Calculated properties

Pb<sub>3</sub>SSe<sub>2</sub> in Immm, No. 71, (010) surface, 9.1 Å film / PBE0@PBE / computed band gap: 2.04 eV
cubic BSb / HSE06 / computed band gap: 1.28 eV
LaRu2P2 in I4/mmm, (100) surface, 8.1 Å film / LDA / computed band gap: 0.00 eV [experimental value: bulk LaRu2P2 (I4/mmm): band gap 0 eV (a metal, no gap)]
SnGe<sub>2</sub>Sb<sub>6</sub>Te<sub>12</sub>, 2D slab / HSE06@PBE / computed band gap: 1.04 eV